As2 S3 [C2, monoclinic] by r2SCAN+D4 => theoretical E_g^dir 1.69 eV [experiment: As2 S3 (phase not stated): smallest direct gap = 2.8 eV (single crystal, absorption)]
ZrRh3B [Pm-3m] by DFT (r2SCAN) => density 9.82 g/cm3, formation energy with respect to competing phases 36 meV/atom, cohesion energy 6.44 eV per atom, total density of states (TDOS) at E_F 0.02 per eV per atom
Co2 P2 Rb1 [I4/mmm, tetragonal] by DFT (r2SCAN) => electron-phonon resistivity at 300 K 18.3 μΩ cm
P1 Rh1 S1 [R3, rhombohedral] by GW (G₀W₀@r2SCAN) => theoretical energy band gap 2.16 eV
Bi1 O3 W1 [Pm-3m, cubic] by DFT-PBEsol => magnetic moment per atom 0.00 Bohr magnetons per atom
Mg1 Tl2 [I4/mmm, tetragonal] by DFT (r2SCAN) => V/N 26.3 Å³ per atom
ordered K0.5Li1.5Se [C2/m, monoclinic] by DFT-PBEsol (remark: without LO-TO splitting) => highest optical phonon frequency at Γ 498 cm⁻¹
Ag1 In1 Te2 [R-3m, rhombohedral] by DFT (r2SCAN) => formation energy -0.26 eV per atom [experiment: Ag1 In1 Te2 (I-42d): formation enthalpy = -115.1 kJ/mol (powder, 298 K, solid-state EMF at 420-489 K)]
Li2 Os1 Si1 [R-3m, rhombohedral] by DFT (r2SCAN) => density 7.32 g/cm3, formation energy with respect to competing phases -46 meV/atom, cohesion energy 4.29 eV per atom, total density of states (TDOS) at E_F 0.20 per eV per atom
KAu2Sn2 [P4/nmm] by r2SCAN, from the optical spectrum => plasma frequency ω_p of the free electrons 5.01 eV
Br8 Ca1 Pb3 [Pm-3m, cubic] by hybrid DFT (HSE06) => theoretical E_g^dir 3.69 eV
Al1 Ca1 Li2 [Fm-3m, cubic] by DFT-PBE => density 1.60 g/cm3, formation energy with respect to competing phases 21 meV/atom, cohesion energy 2.26 eV per atom, total density of states (TDOS) at E_F 0.77 per eV per atom